{"formula": "rammelsbergite (nickel diarsenide)", "case": "(010) surface, 11.5 Å thick", "xc": "DFT-PBE", "work function [eV]": 4.81}
{"formula": "ordered W₀.₇₅Mo₀.₂₅B₂", "sg": "P3m1, No. 156", "xc": "DFT-PBEsol", "formation energy [eV/atom]": -0.41}
{"formula": "TiSiO4", "sg": "C2/m", "case": "(100) surface, 4.4 Å film", "xc": "DFT-PBE", "ionization potential [eV]": 6.00}
{"formula": "PbTh (112̄0)", "sg": "R3̄m, No. 166", "case": "5.2 Å thick", "xc": "r2SCAN+SOC", "density of states within about 0.2 eV of the Fermi level [states/eV per atom]": 0.922}
{"formula": "ordered Ta₀.₅Nb₀.₅C (112̄0)", "sg": "R3̄m, No. 166", "case": "7.9 Å thick", "xc": "DFT (r2SCAN)", "work function [eV]": 3.82}
{"formula": "Cu₃NbS₃Se", "sg": "R3m, No. 160", "xc": "DFT-PBE", "hole mass (harmonic mean over directions) [m_e]": 0.762, "shear modulus (Hill average) [GPa]": 24.68, "Young's modulus (Hill average) [GPa]": 60.89, "highest zone-centre vibration of the computed cell [cm⁻¹]": 415.1, "energy of mixing from Cu3NbS4 and Cu3NbSe4 in the P-43m structure [meV/atom]": -2.491, "Poisson's ratio (Hill average)": 0.233}
{"formula": "ZnCd3Se4", "sg": "I-42m", "case": "sheet, 2 layers", "xc": "rVV10", "calculated smallest direct gap [eV]": 1.262}
{"formula": "IrMo₃O₈", "sg": "P2/m, No. 10", "xc": "DFT-PBEsol", "formation energy [eV/atom]": -1.63}
{"formula": "Li4SbVO6", "sg": "C2", "xc": "DFT-PBE", "volume [Å³/atom]": 9.7}
{"formula": "cubic potassium antimonide (110)", "case": "11.9 Å thick", "xc": "HSE06@PBE", "calculated smallest direct gap [eV]": 0.866, "measured": "K3Sb (cubic, Fm-3m): band gap 1.4 eV (p-type photocathode)"}
{"formula": "ordered Mo₀.₇₅W₀.₂₅SSe", "sg": "R3m, No. 160", "case": "freestanding sheet, 1-layer", "xc": "vdW-DF", "remark": "doubtful", "electron affinity [eV]": 3.81}
{"formula": "magnesium boron nitride", "sg": "P6₃/mmc, No. 194", "case": "zinc atom occupying a boron lattice site, 1-in-8 replacement", "xc": "DFT-PBE", "substitution energy [eV]": 3.61}
{"formula": "Al2O3", "sg": "R3m", "case": "Pb substituting for Al (6-fold site), 1 in 14", "xc": "r2SCAN+rVV10", "net spin moment of the cell [μB]": 1, "largest spin moment on one atom [μB]": 0.251}
{"formula": "PtSi₂Ti (010)", "sg": "Pmn2₁, No. 31", "case": "10.9 Å thick", "xc": "DFT-PBEsol", "density of states within about 0.2 eV of the Fermi level [states/eV per atom]": 0.553}
{"formula": "CuAlTe2", "sg": "I-42d", "case": "(110) surface, 8.5 Å film", "xc": "DFT-PBEsol", "mean distance to the nearest neighbour [Å]": 2.537, "distance between the film's outermost nuclei [Å]": 7.153, "shortest distance between two atoms [Å]": 2.488}
{"formula": "ordered GaAs₀.₅Sb₀.₅", "sg": "R3m, No. 160", "case": "neutral arsenic on the antimony site (site 1 of 2), 32-site supercell", "xc": "DFT-PBEsol", "mean outward shift of the defect site's first shell of neighbours [Å]": -0.118, "largest shift of a host atom [Å]": 0.121}
{"formula": "LiSbSe₂ (010)", "sg": "Cm, No. 8", "case": "11.4 Å thick", "xc": "DFT (r2SCAN)", "calculated band gap [eV]": 0.83}
{"formula": "ordered BaZr₀.₅Ti₀.₅O₃", "sg": "Fm3̄m, No. 225", "xc": "DFT-PBE", "calculated widest gap near the Fermi level [eV]": 2.336, "calculated gap between filled and empty levels [eV]": 2.336, "measured": "BaZr0.5Ti0.5O3 (alloy, Pm-3m): band gap 3.3 eV (diffuse reflectance)"}
{"formula": "BNb₂P", "sg": "P6₃/mmc, No. 194", "xc": "DFT-PBE", "formation energy [eV/atom]": -0.88}
{"formula": "rock-salt scandium nitride (001)", "sg": "Fm3̄m, No. 225", "case": "4.5 Å thick", "xc": "rev-vdW-DF2", "ionization potential [eV]": 3.65}
{"formula": "gallium arsenide", "sg": "P3m1, No. 156", "case": "lead atom occupying a gallium lattice site, 1-in-18 replacement", "xc": "DFT-PBE", "lattice constant a [Å]": 4.114, "lattice constant c [Å]": 6.724, "mean distance from the doped site to its 4 nearest neighbours [Å]": 2.745, "change in volume per atom [%]": 2.820}
{"formula": "NbSiC2", "sg": "R3m", "case": "(11-20) surface, 9.6 Å film", "xc": "DFT-PBEsol", "surface energy [J/m2]": 1.92}
{"formula": "ordered MoS₀.₇₅Te₀.₅Se₀.₇₅", "sg": "Pm, No. 6", "xc": "DFT (LDA)", "remark": "doubtful: it includes the strain energy of another functional's geometry", "formation energy [eV/atom]": -0.72}
{"formula": "MgO₄Sc₂", "sg": "Fd3̄m, No. 227", "case": "neutral missing magnesium atom, 28-site supercell", "xc": "DFT (r2SCAN)", "net spin moment of the cell [μB]": 2, "largest spin moment on one atom [μB]": 0.377}
{"formula": "CoGe₃Pd₂Ti₃", "sg": "Amm2, No. 38", "xc": "SevenNet-0 (machine-learned potential)", "volume [Å³/atom]": 15.2}
{"formula": "SSb₆Se₄Te₄", "sg": "Cm, No. 8", "case": "neutral missing antimony atom (site 1 of 4), pure-element reservoirs, 30-atom supercell", "xc": "PET-MAD-S 1.6+D3(BJ) (machine-learned potential)", "formation energy [eV]": 1.20}
{"formula": "BiSbSeTe₂", "sg": "R3m, No. 160", "case": "freestanding sheet, 3L", "xc": "PBE+D3(BJ)", "mean distance to the nearest neighbour [Å]": 2.982, "height between the outermost atoms [Å]": 27.00, "mean spacing of the layers [Å]": 9.834}
{"formula": "WMoSi4", "case": "(100) film, about 8 Å thick ({001} on the underlying tetragonal axes), with Al for the outermost Si", "xc": "DFT-PBEsol", "mean distance to the nearest neighbour [Å]": 2.592, "height between the outermost atoms [Å]": 6.599, "distance from a replaced site to the nearest atom of the rest of the film [Å]": 2.627}
{"formula": "Ga2SeS", "case": "sheet", "xc": "DFT (LDA)", "remark": "doubtful", "ionization potential [eV]": 6.00}
{"formula": "titanium monosilicide (010)", "sg": "Cmmm, No. 65", "case": "12.3 Å thick", "xc": "DFT-PBE", "density of states within about 0.2 eV of the Fermi level [states/eV per atom]": 0.697}
{"formula": "LaNi₂P₂ (100)", "sg": "I4/mmm, No. 139", "case": "4.0 Å thick", "xc": "PET-OMat-S (machine-learned potential)", "surface energy [J/m2]": 1.18}
{"formula": "GeSiW (110)", "sg": "I4mm, No. 107", "case": "9.2 Å thick", "xc": "rev-vdW-DF2", "remark": "doubtful: it includes the strain energy of another functional's geometry", "surface energy [J/m2]": 2.15}